First-principles data

| Crystal | Symmetry | Case | Method | Remark | Result | experiment |
|---|---|---|---|---|---|---|
| LaAl$_{3}$Ge$_{3}$ (11-26) surface | R-3 | - | r²SCAN | - | γ$_{surf}$ 0.82 J m-2 | - |
| Mn$_{3}$FeAl$_{4}$ | P4/mmm | - | r²SCAN | - | theoretical density 5.01 g/cm^3; decomposition energy ΔE$_{d}$ (compound minus competing phases) 14 meV atom⁻¹; atomisation energy per atom 3.88 eV/atom; total DOS at the Fermi energy 0.49 per eV per atom | - |
| Ta$_{2}$Cr$_{2}$C$_{3}$ | C2/m | - | GGA-PBEsol | - | modulus of elasticity in shear 172 GPa; modulus of elasticity in tension 426 GPa | - |
| ZnGa$_{2}$GeN$_{4}$ (112) surface | I-42m | - | r²SCAN | may be polar | γ$_{surf}$ 2.51 J m-2 | - |
| Pt$_{3}$SnBi$_{2}$ | Cmcm | - | r²SCAN | - | modulus of elasticity in shear 34 GPa; modulus of elasticity in tension 94 GPa | - |
| Zr$_{3}$Ga$_{3}$Al (312) surface | C2/m | - | r²SCAN | - | electron work function 3.96 eV | - |
| Cu4TiTe4 | P-43m | - | r²SCAN | - | bulk elastic modulus 61 GPa | - |
| Sc$_{5}$GaS$_{4}$ | I4/m | - | r²SCAN | - | surface energy for the energetically favored orientation and termination 0.72 J m-2; work function Φ for the most stable facet and termination 3.22 eV | - |
| Fe$_{5}$Ni$_{2}$ | C2/m | - | r²SCAN | - | bulk elastic modulus 184 GPa | - |
| La$_{5}$Ge$_{3}$ (0001) surface | P6$_{3}$/mcm | - | r²SCAN | - | r²SCAN adsorption energy E$_{ads}$ of molecularly adsorbed NH$_{3}$ -0.83 eV | - |
| AuCu3-type ScIn$_{3}$ (111) surface | - | - | r²SCAN | - | electron work function 4.09 eV | - |
| TlAgSe | Pnma | - | r2SCAN+rVV10 | - | E$_{f}$ -0.30 eV/atom | formation enthalpy = -74.3 kJ/mol (298 K, EMF) |
| antiperovskite Ni$_{3}$InN (100) surface | - | sites: 1 | RPA, on RPBE's structures | - | adsorption energy ΔE$_{ads}$ of H at the random-phase approximation (RPA) level -0.06 eV | - |
| HfWO$_{4}$ | P-1 | - | r²SCAN | - | E$_{f}$ -2.86 eV/atom | - |
| V$_{12}$Al$_{3}$C$_{8}$ | P6$_{3}$/mcm | interstitial Fe | GGA-PBEsol | - | binding energy E$_{b}$ of one inserted Fe atom -3.08 eV; lattice volume expansion due to a single iron interstitial 11.2 Å3; total magnetic moment of the cell with one extra Fe atom relative to the pristine cell 1.27 μB | - |
| ordered Hf$_{0.5}$Ti$_{2.5}$N$_{2}$ (100) surface | C2/m | - | r²SCAN | - | γ$_{surf}$ 1.71 J m-2 | - |